Simulation summary

PbSc2RuO6 (space group #146) by GGA-PBEsol -> volume 12 Å³/atom
ScAlN2 (space group #123), -0.8% (001) biaxial strain by PET-MAD-S 1.6 (machine-learned potential) -> volume 10 Å³/atom
K2Na2TiTe4 (space group #21), -2% (100) biaxial strain by r²SCAN -> volume 40 Å³/atom
TaRhNiMn (space group I-4m2) by r²SCAN+rVV10 (remark: not the ground state) -> volume 14 Å³/atom
Li2TlPO4 (space group I-42m) by GGA-PBEsol -> volume 12 Å³/atom
TaNbCo2Si2 (space group P-4m2), +0.75% biaxial strain in the (001) plane by GGA-PBEsol -> volume 15 Å³/atom
Sr2BaCd (space group #99) by HSE -> volume 48 Å³/atom
Co2Ni2GePb (space group #99) by r²SCAN -> volume 14 Å³/atom
TaPtSi (space group #62) by r²SCAN -> volume 15 Å³/atom
LaGaAl (space group P-6m2) by r²SCAN -> volume 25 Å³/atom
ZrWCoSi2 (space group #119), +3% (110) biaxial strain by r²SCAN+rVV10 -> volume 16 Å³/atom
SrTiO3 (space group #148), +1.5% (10-10) biaxial strain by PET-OMAD-S+D3(BJ) (machine-learned potential) -> volume 13 Å³/atom; vs experiment: unstrained SrTiO3 (Pm-3m): volume = 11.91 Å³/atom (diffraction)
Cd3HgO4 (space group #221) by r²SCAN -> volume 13 Å³/atom
rutile PbO2 by PBEsol0 -> volume 13 Å³/atom; vs experiment: volume = 13.88 Å³/atom (diffraction)
ScPS2Se2 (space group C2) by LDA -> volume 23 Å³/atom
LiAg3I4 (space group I-42m), +1% biaxial strain in the (001) plane by PET-OMAD-S (machine-learned potential) -> volume 33 Å³/atom